We ran HSE06@PBE on lead zirconium oxide in #99 (constrained to the PbSnO₃ lattice) and found that its computed band gap is 3.20 eV.
We ran revM06 on Mg₂Cd₂TeSe₃ in #42 and found that its computed band gap is 3.72 eV.
We ran vdW-DF-cx on RuMo₂SiN₂ in #99 and found that its computed band gap is 0.00 eV.
We ran HSE06 on Ba₂IrO₄ in #139 (+2% biaxial strain parallel to (001), zero out-of-plane strain) and found that its computed band gap is 0.00 eV. As measured, Ba2IrO4 (I4/mmm) has a band gap of 0.11 eV (film, 295 K, optical absorption edge).
We ran v2-sregTM on MnRhCoGe in F-43m (+2% uniaxial strain along [111]) and found that its computed band gap is 0.00 eV.
When Al₇P₆Sb in #8 (+0.75% uniaxial strain parallel to [010]) is calculated with HSE06, the computed band gap is 1.27 eV.
When MnCu₂Ga in #123 is calculated with HSE06 (remark: not the ground state), the computed band gap is 0.00 eV.
When RbRhSe₂ in #166 is calculated with TASK, the computed band gap is 1.32 eV.